Calculations on silicon dioxide (C2) with N12 yield a volume of 16 Å³/atom. As measured, SiO2 (P3121) has a volume of 12.56 Å³/atom (diffraction).
With mBEEF, we obtain for VZrCN (I4<sub>1</sub>md) a volume of 11 Å³/atom.
With r2SCAN+rVV10, we obtain for NaCl-type silicon monotelluride a volume of 24 Å³/atom.
Calculations on BaSr3Ni4Si4 (I4mm) (at 4 GPa) with r2SCAN+SOC yield a volume of 20 Å³/atom.
With OFR2, we obtain for CdSb<sub>2</sub> (P-3m1) a volume of 27 Å³/atom.
Calculations on KNaCdTe<sub>2</sub> (I-4m2) with PET-OMat-S (machine-learned potential) yield a volume of 35 Å³/atom.
Calculations on InGaAlSb<sub>3</sub> (Cc) with r2SCAN+D4 yield a volume of 31 Å³/atom.
Calculations on SnGeTiO<sub>6</sub> (P312) with SOGGA11 yield a volume of 11 Å³/atom.
With HISS, we obtain for Ti2VNi (P4/mmm) a volume of 14 Å³/atom.
With GAM, we obtain for ordered In<sub>0.25</sub>Ga<sub>0.75</sub>P<sub>0.25</sub>As<sub>0.75</sub> (R3m) a volume of 25 Å³/atom.
With LAK, we obtain for rock-salt yttrium arsenide (Fm-3m) a volume of 25 Å³/atom. Measurements on YAs (Fm-3m) find a volume of 24.21 Å³/atom (diffraction).
With PET-OMat-S (machine-learned potential), we obtain for ordered Ta<sub>2</sub>W<sub>0.5</sub>Mo<sub>0.5</sub> (Amm2) a volume of 17 Å³/atom.